Calculated properties

Formula, Symmetry, System, Theory, Remark, Highest-frequency Γ mode without LO–TO splitting [cm⁻¹], lab value
Si, Ia-3, -, GGA-PBE, without LO-TO splitting, 438, Si (Fd-3m): highest zone-centre phonon 520.9 cm⁻¹ (Raman)
GaAl₄P₄As, R3m, P = 6 GPa, GGA-PBEsol, without LO-TO splitting, 497, -
SiGe, P3m1, "biaxial ε_∥ = +3.6%, (0001) plane", PET-OMAD-S (machine-learned potential), without LO-TO splitting, 436, "Si0.5Ge0.5 (diamond-type random alloy, Fd-3m): highest zone-centre phonon 490 cm⁻¹ (film, 300 K, Raman scattering)"
Na₅CoSO₂, P4/mmm, "under biaxial strain of -1.5% in the (001) plane, other dimensions fixed", GGA-PBE, without LO-TO splitting, 733, -